DD-r2SCANH gives C2I4O2Pt2 [C2/c] (at 2 GPa) a calculated energy gap of 2.69 eV. r²SCAN gives potassium peroxide [Cmce] a calculated minimum vertical band gap of 3.032 eV. PET-OMat-S (machine-learned potential) gives Nb4Mn [I4/m] a second-order elastic constant C44 of 15.78 GPa, a polycrystalline Poisson's ratio ν (Hill average) of 0.425, an isotropic aggregate VP of 5.069 km/s, a transverse acoustic velocity vT in polycrystalline form of 1.827 km/s and a Debye temperature ΘD from the average sound velocity of 240.8 K. HSE predicts that NaAlSiTe4 [I-4] has an atomic volume of 35.3 Å³ per atom. HSE predicts that Mg6FeS6O2 [I4/mmm] has a calculated energy gap of 0.95 eV. r²SCAN gives Ga6AlSb3As4 [Imm2] a conduction-band effective mass of 0.04 m₀. Experimentally, C10H22Cl4Se2Sn (C2/c) has a = 9.186, b = 11.811, c = 17.178 Å (single crystal, 120 K, single-crystal X-ray diffraction, on the paper's own axes). HSE06+D3 predicts that C10H22Cl4Se2Sn [C2/c] has a unit-cell edge length a of 9.232 Å, a cell parameter along the b axis of 11.86 Å, a unit-cell parameter c of 17.16 Å, a crystallographic density Dx of 2.027 g cm⁻³, an average nearest-neighbor distance of 1.305 Å and a lattice parameter β (conventional cell) of 102.0 °. DFT-LDA gives Mo3WO12 [Cm] (+3% biaxial strain in the (001) plane) (remark: doubtful) a hole eff. mass (directional harmonic avg.) of 1.856 m₀.